First-principles data

Compound & Space group & Theory & Remark & Result & experiment \\
\hline
Sr2NiFeN2 & P42/mnm, no. 136 & r2SCAN meta-GGA & - & formation energy from the elements -0.60 eV per atom & - \\
inverse spinel cadmium indate & Imma, no. 74 & r2SCAN meta-GGA & - & high-frequency dielectric constant ε_∞ (r2SCAN) 4.74 & - \\
PdPtAs & P-62m, no. 189 & r2SCAN meta-GGA & - & theoretical energy band gap 0.00 eV & - \\
Cs2HgHfO4 & P4/mmm, no. 123 & r2SCAN meta-GGA & - & formation energy from the elements -2.05 eV per atom & - \\
USb (uranium antimonide) & R-3m, no. 166 & DFT (PBE) & - & volume 29.6 Å^3/atom & USb (Fm-3m): volume 29.45 Å³/atom (diffraction) \\
SnP7 & R-3, no. 148 & r2SCAN meta-GGA & - & net magnetization 0.00 μB/atom & - \\
CsKNiAs2 & Cmcm, no. 63 & r2SCAN meta-GGA & - & volume 28.7 Å^3/atom & - \\
Mg2RhH5 & I4mm & r2SCAN+rVV10 & - & formation energy from the elements -0.38 eV per atom & - \\
TlCu3Se2 & P-3m1, no. 164 & HSE06 hybrid DFT & - & theoretical energy band gap 1.69 eV & - \\
BaNi3P3 & Pm-3n, no. 223 & r2SCAN meta-GGA & - & mass density 5.56 g/cm3; formation energy ΔE_cp relative to the most competing phases 76 meV per atom; E_coh 4.46 eV per atom; total density of states (TDOS) at E_F 0.68 per eV per atom & - \\
SrMn2P2F & I4/mmm, no. 139 & r2SCAN meta-GGA & - & net magnetization 0.00 μB/atom & - \\
Cu2CdO4 & Fd-3m, no. 227 & r2SCAN meta-GGA & - & largest local moment 1.01 μB; spontaneous magnetization 0.59 T; energy advantage of parallel spin alignment over the best alternative arrangement 7 meV per magnetic atom & - \\
palmierite (potassium lead sulfate) & - & HSE06 hybrid DFT & - & volume 14.4 Å^3/atom & volume 13.72 Å³/atom (diffraction) \\
LuSc3(BO3)4 & R32, no. 155 & DFT (PBE) & - & mass density 4.21 g/cm3; formation energy ΔE_cp relative to the most competing phases 60 meV per atom; E_coh 6.91 eV per atom & - \\
LiBaSi2BO7 & C2, no. 5 & HSE06 hybrid DFT & - & theoretical min. direct gap 7.85 eV & - \\
GaTeCl & Pnnm, no. 58 & r2SCAN+rVV10 & - & formation energy from the elements -0.88 eV per atom & - \\
Ba2CePtO6 & Fm-3m, no. 225 & r2SCAN meta-GGA & - & net magnetization 0.00 μB/atom & - \\
AgAuS & Fddd, no. 70 & r2SCAN+rVV10 & - & mass density 9.10 g/cm3; E_coh 3.43 eV per atom & AgAuS (petrovskaite): density 9.44 g/cm³ (X-ray density) \\
Sr2CuFeO3S & P4/nmm & a test of r2SCAN's magnetic order (no splitting calculated) & - & HSE06-calculated average altermagnetic (AM) splitting of opposite-spin bands 0.000 eV & - \\
NiMn2TeO6 & R3, no. 146 & r2SCAN+U & - & largest local moment 4.17 μB; spontaneous magnetization 0.21 T; energy advantage of parallel spin alignment over the best alternative arrangement -29 meV per magnetic atom & - \\
Ba2HgSn & Fm-3m & r2SCAN meta-GGA & - & mass density 6.55 g/cm3; formation energy ΔE_cp relative to the most competing phases -32 meV per atom; E_coh 2.70 eV per atom & - \\
CsCdAs & P63/mmc, no. 194 & r2SCAN meta-GGA & - & formation energy from the elements -0.53 eV per atom & - \\
CuU2AsN2 & P63/mmc, no. 194 & r2SCAN meta-GGA & the magnetic order is undecided & net magnetization 0.69 μB/atom & - \\
RuCl2F2 & P21/c & r2SCAN+rVV10 & - & maximum spin polarization of the current over all directions 0.0 %; maximal altermagnetic spin-splitting energy 0.00 eV; average AM spin splitting 0.000 eV; stabilization energy of the best altermagnetic state over the best non-altermagnetic state -7.2 meV per magnetic atom & - \\
Ruddlesden-Popper barium orthostannate & I4/mmm, no. 139 & HSE06 hybrid DFT & - & theoretical energy band gap 4.38 eV & - \\
ordered inverse spinel Mg2MnO4 & - & r2SCAN+U & - & modulus of rigidity (G) 80 GPa; E 207 GPa & - \\
Sr4NiRuO8 & Cmmm & r2SCAN+U & - & mass density 5.63 g/cm3 & - \\
CrTaOCl5 & P1, no. 1 & r2SCAN+U & - & mass density 3.96 g/cm3; formation energy ΔE_cp relative to the most competing phases 101 meV per atom & - \\
IF (iodine monofluoride) & C2/c, no. 15 & r2SCAN meta-GGA & - & volume 28.8 Å^3/atom & - \\
Na3CuTe2 & Ibam, no. 72 & r2SCAN meta-GGA & - & volume 31.0 Å^3/atom & - \\
Fe7Co8Sb & Pm-3m & r2SCAN meta-GGA & - & largest local moment 3.16 μB; spontaneous magnetization 2.16 T; magnitude of the spin polarization at the Fermi level 20 %; energy advantage of parallel spin alignment over the best alternative arrangement 143 meV per magnetic atom & - \\
Na2C2 & Pa-3 & r2SCAN meta-GGA & - & formation energy from the elements 0.13 eV per atom & Na2C2 (I41/acd): formation enthalpy 4.1 kcal/mol \\